DFT results

We ran r2SCAN+D3(BJ) on Pd2MoZr3Si3 in Amm2, No. 38 and found that its electronic density of states near the Fermi level (within about 0.2 eV) is 0.451 states/eV per atom.
When SnGe in Pmna (-1% uniaxial strain along [010]) is calculated with r2SCAN+D3(BJ), the electronic density of states near the Fermi level (within about 0.2 eV) is 0.068 states/eV per atom, the energy relative to the unstrained structure is 0.844 meV atom⁻¹ and the σ_uniaxial (tensile > 0) is -0.980 GPa.
When AlNiMoTa in F-43m, No. 216 is calculated with GGA-PBEsol, the electronic density of states near the Fermi level (within about 0.2 eV) is 0.497 states/eV per atom, the average Fermi velocity is 2.448 10⁵ m/s, the polycrystalline shear modulus in the Voigt-Reuss-Hill approximation is 72.73 GPa, the VRH Young's modulus is 194.5 GPa, the elastic stiffness c11 is 291.9 GPa and the elastic stiffness c12 is 153.1 GPa.
We ran HSE on Ru3Zn2Si in Cmmm and found that its electronic density of states near the Fermi level (within about 0.2 eV) is 0.607 states/eV per atom, its polycrystalline shear modulus in the Voigt-Reuss-Hill approximation is 101.5 GPa, its VRH Young's modulus is 263.7 GPa, its Poisson's ratio ν_H in the Hill approximation is 0.299, its aggregate compressional wave velocity V_P is 6.000 km/s and its speed of sound (shear waves, polycrystal) is 3.214 km/s.
We ran LDA on Ga2AuMgBa in Imm2, No. 44 and found that its electronic density of states near the Fermi level (within about 0.2 eV) is 0.485 states/eV per atom.
We ran HSE on Cu3PtCa2 in R-3m, No. 166 and found that its electronic density of states near the Fermi level (within about 0.2 eV) is 0.318 states/eV per atom.
We ran AM05 on hcp cobalt in P63/mmc, No. 194 and found that its electronic density of states near the Fermi level (within about 0.2 eV) is 0.828 states/eV per atom, its DOS spin polarization near E_F is -62.92 % and its max. atomic spin moment m_s is 1.681 μ_B. When Co (P63/mmc) is measured, the ordered moment is 1.71 μB (powder, for Co).
We ran TPSS on Ta3Ti2 in R-3m, No. 166 and found that its electronic density of states near the Fermi level (within about 0.2 eV) is 1.717 states/eV per atom.